Task: estimate the DFT (PBEsol) result for a (001) slab of orthorhombic dicobalt phosphide (13.1 Å film).
Answer: γ$_{surf}$ 2.34 J/m2

Task: estimate the DFT (PBE) result for a neutral Cu vacancy in AgCuNiAl (space group F-43m) (32-atom cell).
Answer: average outward breathing displacement of the defect's nearest neighbours -0.124 angstrom and largest atomic shift in the host crystal 0.291 angstrom

Task: estimate the PBE0 result for arsenic on the selenium site (As$_{\mathrm{Se}}$) in ordered WS$_{1.5}$Se$_{0.5}$ (space group P3m1) (1 in 4) (remark: doubtful).
Answer: total magnetic moment per cell 0.500 Bohr magnetons and highest spin magnetic moment among all atomic sites 0.094 Bohr magnetons

Task: estimate the revPBE result for Al$_{9}$NbTaTi (space group Fmm2).
Answer: D(E) averaged from about 0.4 eV below to about 0.4 eV above E$_{F}$ 0.276 states/eV per atom

Task: estimate the DFT (PBE) result for a (010)-oriented film of ordered Ba$_{0.5}$Sr$_{0.5}$Mg (about 8 Å thick (on the ordered crystal's own axes), with La for the outermost Ba).
Answer: work function Φ 2.51 eV

Task: estimate the DFT (PBEsol) result for the (100) surface of LaCoSi (space group P4/nmm) (10.0 Å film).
Answer: D(E) averaged from about 0.2 eV below to about 0.2 eV above E$_{F}$ 0.563 states/eV per atom

Q: What does DFT-LDA give for a (010) slab of Ni$_{3}$CoSi$_{2}$ (space group P2$_{1}$/m) (3.7 Å film)?
A: The work function Φ is 4.92 eV.

Task: estimate the DFT-LDA result for CdI2-type ferrous bromide (space group P-3m1).
Answer: D(E) averaged from about 0.2 eV below to about 0.2 eV above E$_{F}$ 1.004 states/eV per atom, ⟨v$_{F}$⟩ 1.109 10⁵ m/s, spin polarization P close to the Fermi level -100 % and highest spin magnetic moment among all atomic sites 3.439 Bohr magnetons
In experiments on FeBr2 (P-3m1), the ordered moment is 4.4 μB (CdI2-type, for Fe).